Simulation summary

Calculations on AlInO3 [P63/mmc, no. 194] with PW91 yield a V/N of 11.4 Å^3/atom. Calculations on In3GaSb4 [R3m] with DFT (PBE) (remark: doubtful) yield a density of electronic states g(E) within roughly 0.2 eV on either side of the Fermi level of 0.028 states/eV per atom. Calculations on NbP [P63/mmc, no. 194] with DFT (PBEsol) yield a density of electronic states g(E) within roughly 0.2 eV on either side of the Fermi level of 0.413 states/eV per atom, a modulus of rigidity (Hill average) of 115.4 GPa, a Hill-averaged Young's modulus of 290.1 GPa, a relative total energy (I41md phase taken as zero) of 56.45 meV atom⁻¹, a Poisson's ratio (Voigt–Reuss–Hill average) of 0.257 and an aggregate compressional wave velocity VP of 7.294 km/s. With PET-OMAD-S (machine-learned potential), we obtain for AlB2N2P [P3m1] (remark: without LO-TO splitting) a highest-frequency Γ mode without LO–TO splitting of 953 cm-1. Calculations on a free-standing 2D crystal of Ga2Se2Te with DFT (PBEsol) (remark: doubtful) yield an E_vac − EF of 5.40 eV. Calculations on SnGeSi2O8 [Pmmm, no. 47] (+0.75% shear strain between [100] and [001]) with SevenNet-0 (machine-learned potential) yield a strain energy per atom of 0.165 meV atom⁻¹ and a τ_shear of 0.735 GPa. Calculations on NaIO2Cl2 [Cmcm, no. 63] with DFT (PBEsol) yield a ΔEf of -0.85 eV/atom. Calculations on Cu2AgAl [Fm-3m] with MACE-MPA-0 (machine-learned potential) yield a V/N of 14.1 Å^3/atom. With r2SCAN meta-GGA, we obtain for Pb2Co2Y [I4/mmm, no. 139] a net spin moment of 0.52 μ_B/atom. Calculations on ZnMgO2 [P3m1, no. 156] (+1.5% biaxial strain in the (0001) plane) with rSCAN yield a V/N of 11.9 Å^3/atom. With GW (G0W0@PBE), we obtain for Sr2CsAsCl2 [P-6m2, no. 187] (+1.5% shear strain between [0001] and [1-100]) a theoretical minimum direct band gap of 1.079 eV. Calculations on HfSi [Cmmm] with r2SCAN meta-GGA yield a V/N of 17.5 Å^3/atom. Measurements on HfSi (Pnma) find a volume of 16.97 Å³/atom (diffraction). With r2SCAN meta-GGA, we obtain for auricupride (Cu3Au) (+1% uniaxial strain along [001]) a V/N of 13.1 Å^3/atom. As measured, unstrained Cu3Au (Pm-3m) has a volume of 13.08 Å³/atom (diffraction). With DFT (PBEsol), we obtain for β-SiC (+1.5% biaxial strain in the (001) plane) a strain energy per atom of 6.002 meV atom⁻¹ and an average of the two in-plane principal stresses (tension taken as positive) of 6.125 GPa. Calculations on zinc-blende CdTe [F-43m] (on the lattice of HgTe) with DFT-LDA yield a Poisson's ratio (Voigt–Reuss–Hill average) of 0.341, an aggregate compressional wave velocity VP of 3.276 km/s, a speed of sound (shear waves, polycrystal) of 1.611 km/s and a θD from the mean sound velocity of 167.3 K. In experiments on unstrained CdTe (sphalerite, F-43m), the Debye temperature is 163 K (0 K). In experiments on unstrained CdTe (zincblende, F-43m), the Poisson's ratio is 0.41, the longitudinal speed of sound is 3.35 km/s and the transverse speed of sound is 1.7 km/s (300 K). With DFT (PBEsol), we obtain for Al5As4Sb [I-4m2] (-1% biaxial strain in the (001) plane) a strain energy per atom of 1.584 meV atom⁻¹ and an average of the two in-plane principal stresses (tension taken as positive) of -1.037 GPa. Calculations on LiGa [Fd-3m] with r2SCAN meta-GGA yield a V/N of 14.9 Å^3/atom. When LiGa (Fd-3m) is measured, the volume is 14.54 Å³/atom (diffraction). Calculations on Lu2MgO4 [I4/mmm, no. 139] with MACE-MPA-0 (machine-learned potential) (remark: without LO-TO splitting) yield a highest-frequency Γ mode without LO–TO splitting of 878 cm-1. Calculations on NaZrAl4 [Pm] with PET-MAD-S 1.6 (machine-learned potential) (remark: without LO-TO splitting) yield a highest-frequency Γ mode without LO–TO splitting of 340 cm-1. With PBE+D3(BJ), we obtain for HgSc2S2Te2 [R3m, no. 160] a theoretical minimum direct band gap of 0.787 eV. With SevenNet-l3i5 (machine-learned potential), we obtain for Ca3ZnO4 [Pm-3m] a bulk modulus B of 117 GPa. Calculations on In3AlP4 [P-43m, no. 215] with DFT-LDA yield a ΔEf of -0.31 eV/atom. With rigid-ion Morse (force field), we obtain for SrBaO2 [R-3m, no. 166] a lowest zone-centre optic mode frequency (negative when imaginary) of 105.2 cm-1. With DFT (PBEsol), we obtain for a sheet of Li3AlGa2S6 a lattice constant a of 5.462 Å, a cell length b of 16.38 Å, a mean nearest-neighbour distance of 2.323 Å and a vertical distance between the top and bottom atoms of 2.641 Å. With PET-OMat-S (machine-learned potential), we obtain for Zr3Al3C5 [P63/mmc] (-1.5% biaxial strain in the (10-10) plane) a V/N of 12.0 Å^3/atom. Calculations on Al2PAs [P-4m2, no. 115] (+1.2% biaxial strain in the (001) plane) with optB86b-vdW yield a V/N of 22.2 Å^3/atom. With HSE06 hybrid DFT, we obtain for cotunnite-type PbF2 a theoretical electronic band gap of 5.65 eV. As measured, PbF2 (phase not stated) has a band gap of 5.8 eV (300 K). Calculations on Ni2In-type Co2Ge with DFT (PBE) (remark: doubtful: it includes the strain energy of another functional's geometry) yield a ΔEf of 0.00 eV/atom. Calculations on NbHfC2 [P4/mmm, no. 123] (+1.6% biaxial strain in the (100) plane, other dimensions held) with DFT (PBE) yield a mean nearest-neighbour distance of 2.300 Å, a minimum first-shell coordination distance d_min of C of 2.300 Å and a first-shell C bond distance (max.) of 2.313 Å. With HSEsol, we obtain for Ga2InScO6 [R3, no. 146] (+1.5% biaxial strain in the (0001) plane) a theoretical electronic band gap of 3.89 eV. Calculations on ZrHfPb2O6 [P4/mmm, no. 123] (at 6 GPa) with DFT (PBEsol) yield a lattice constant a of 4.081 Å, a cell parameter along the c axis of 8.164 Å, a ρ of 9.526 g/cc, a mean nearest-neighbour distance of 2.205 Å, a minimum first-shell coordination distance d_min of Pb of 2.879 Å and a first-shell Pb bond distance (max.) of 2.893 Å. Calculations on Si2CGe [P3m1, no. 156] (-1% biaxial strain in the (10-10) plane) with DFT (PBE) yield a V/N of 15.4 Å^3/atom.